At the r²SCAN level, WAlO4 (Cmmm) shows a volume of 9.9 Å³ per atom. When WAlO4 (C2/m) is measured, the volume is 9.78 Å³/atom (diffraction).
At the rVV10 level, Sc2Sb2SeS5 (Pm) shows a volume of 24.4 Å³ per atom.
At the r2SCAN+rVV10 level, V3SiC (Cmcm) shows a volume of 11.4 Å³ per atom.
According to PBEsol, Ag3ZnAl6 (P-3m1) has a volume of 16.1 Å³ per atom.